Computed values

Compound; Space group; Case; Method; Remark; Result; observed
famatinite-type In0.25Ga0.75N; -; temperature: 300; r²SCAN; -; "lattice thermal conductivity in its best direction at 300 K by the Boltzmann equation in r2SCAN 85.30 W/(m K); mean lattice thermal conductivity with one isotope of each element at 300 K by the Boltzmann equation in r2SCAN 94.18 W/(m K); share of the heat-carrying phonons' scattering that is by four-phonon collisions at 300 K by the Boltzmann equation in r2SCAN 4.5 %; free path beyond which half of the heat is carried at 300 K by the Boltzmann equation in r2SCAN 250.0 nm; lattice thermal conductivity along a at 300 K by the Boltzmann equation in r2SCAN 85.30 W/(m K); lattice thermal conductivity along b at 300 K by the Boltzmann equation in r2SCAN 85.30 W/(m K)"; In0.25Ga0.75N (alloy, P63mc): thermal conductivity 2.8 W/(m K) (film, 608 nm, 295 K, time-domain thermoreflectance)
Cs4TlInSb4; Pnma, No. 62; temperature: 300; r2SCAN+rVV10; -; "lattice thermal conductivity in its best direction at 300 K by the Boltzmann equation in r2SCAN 0.30 W/(m K); mean lattice thermal conductivity with one isotope of each element at 300 K by the Boltzmann equation in r2SCAN 0.27 W/(m K); share of the heat-carrying phonons' scattering that is by four-phonon collisions at 300 K by the Boltzmann equation in r2SCAN 12.4 %; free path beyond which half of the heat is carried at 300 K by the Boltzmann equation in r2SCAN 12.3 nm; lattice thermal conductivity along a at 300 K by the Boltzmann equation in r2SCAN 0.29 W/(m K); lattice thermal conductivity along b at 300 K by the Boltzmann equation in r2SCAN 0.30 W/(m K)"; -
CsAsTeO6; P312, No. 149; temperature: 300; r²SCAN; -; "lattice thermal conductivity in its best direction at 300 K by the Boltzmann equation in r2SCAN 8.72 W/(m K); mean lattice thermal conductivity with one isotope of each element at 300 K by the Boltzmann equation in r2SCAN 6.29 W/(m K); share of the heat-carrying phonons' scattering that is by four-phonon collisions at 300 K by the Boltzmann equation in r2SCAN 8.7 %; free path beyond which half of the heat is carried at 300 K by the Boltzmann equation in r2SCAN 19.1 nm; lattice thermal conductivity along a at 300 K by the Boltzmann equation in r2SCAN 8.72 W/(m K); lattice thermal conductivity along b at 300 K by the Boltzmann equation in r2SCAN 8.72 W/(m K)"; -
BeH2; I-42d; temperature: 300; r²SCAN; -; "lattice thermal conductivity in its best direction at 300 K by the Boltzmann equation in r2SCAN 23.53 W/(m K); mean lattice thermal conductivity with one isotope of each element at 300 K by the Boltzmann equation in r2SCAN 22.65 W/(m K); share of the heat-carrying phonons' scattering that is by four-phonon collisions at 300 K by the Boltzmann equation in r2SCAN 29.0 %; free path beyond which half of the heat is carried at 300 K by the Boltzmann equation in r2SCAN 19.5 nm; lattice thermal conductivity along a at 300 K by the Boltzmann equation in r2SCAN 23.53 W/(m K); lattice thermal conductivity along b at 300 K by the Boltzmann equation in r2SCAN 23.53 W/(m K)"; -
ordered Mg0.5Cd0.5Sb2; C2, No. 5; -; r2SCAN+rVV10; -; lattice thermal conductivity in its best direction at 300 K by the Boltzmann equation in r2SCAN 1.97 W/(m K); -
Mg2AlVN4; I-4; temperature: 300; r2SCAN+rVV10; -; "lattice thermal conductivity in its best direction at 300 K by the Boltzmann equation in r2SCAN 64.16 W/(m K); mean lattice thermal conductivity with one isotope of each element at 300 K by the Boltzmann equation in r2SCAN 66.02 W/(m K); share of the heat-carrying phonons' scattering that is by four-phonon collisions at 300 K by the Boltzmann equation in r2SCAN 2.3 %; free path beyond which half of the heat is carried at 300 K by the Boltzmann equation in r2SCAN 111.4 nm; lattice thermal conductivity along a at 300 K by the Boltzmann equation in r2SCAN 61.94 W/(m K); lattice thermal conductivity along b at 300 K by the Boltzmann equation in r2SCAN 61.94 W/(m K)"; -
ZnGe5As2; P-4m2, No. 115; temperature: 300; r²SCAN; without scattering by electrons; "lattice thermal conductivity in its best direction at 300 K by the Boltzmann equation in r2SCAN 28.70 W/(m K); mean lattice thermal conductivity with one isotope of each element at 300 K by the Boltzmann equation in r2SCAN 26.75 W/(m K); lattice thermal conductivity along a at 300 K by the Boltzmann equation in r2SCAN 28.70 W/(m K); lattice thermal conductivity along b at 300 K by the Boltzmann equation in r2SCAN 28.70 W/(m K); lattice thermal conductivity along c at 300 K by the Boltzmann equation in r2SCAN 17.93 W/(m K)"; -
Ba4HfAs4; P-43n, No. 218; temperature: 300; r2SCAN+rVV10; -; "lattice thermal conductivity in its best direction at 300 K by the Boltzmann equation in r2SCAN 0.97 W/(m K); mean lattice thermal conductivity with one isotope of each element at 300 K by the Boltzmann equation in r2SCAN 0.97 W/(m K); share of the heat-carrying phonons' scattering that is by four-phonon collisions at 300 K by the Boltzmann equation in r2SCAN 3.5 %; free path beyond which half of the heat is carried at 300 K by the Boltzmann equation in r2SCAN 62.6 nm; lattice thermal conductivity along a at 300 K by the Boltzmann equation in r2SCAN 0.97 W/(m K); lattice thermal conductivity along b at 300 K by the Boltzmann equation in r2SCAN 0.97 W/(m K)"; -